orthorhombic ditantalum pentoxide (Pmmn), -3% axial strain in the [010] direction / DFT-r2SCAN / atomic volume 14 A^3/atom; vs measured: unstrained Ta2O5 (Pmmm): volume = 12.73 Å³/atom (diffraction)
FrRb2I3 (P-3m1) / DFT-r2SCAN / atomic volume 54 A^3/atom
orthorhombic Ba2CoO3 (barium cobalt oxide) (Immm) / DFT-HSE06 (remark: doubtful) / atomic volume 17 A^3/atom
cubic intermetallic Zr6CuSn (Pm-3) / r²SCAN+D3(BJ)+SOC / atomic volume 21 A^3/atom
trigonal intermetallic Nb2Fe (P-3m1) / DFT (LDA) / atomic volume 15 A^3/atom
TiVW (P4/nmm) / DFT-r2SCAN / atomic volume 15 A^3/atom
cubic SrPbFeTaO6 (F-43m) / PBEsol+U (remark: not the ground state) / atomic volume 12 A^3/atom
orthorhombic Sc2WN4 (scandium tungsten nitride) (Fddd) / DFT-r2SCAN / atomic volume 13 A^3/atom
SnGe3S2Se2 (R3m) / DFT (LDA) / atomic volume 21 A^3/atom
RbCoF6 (R-3m) / SCAN+rVV10 / atomic volume 14 A^3/atom
tetragonal Ca3BN3 (P4/mmm) / DFT-r2SCAN / atomic volume 15 A^3/atom; vs measured: volume = 14.78 Å³/atom (diffraction)
delafossite copper aluminum dioxide (R-3m), +1.6% axial strain in the [11-20] direction / DFT-r2SCAN / atomic volume 10 A^3/atom; vs measured: unstrained CuAlO2 (R-3m): volume = 10.04 Å³/atom (diffraction)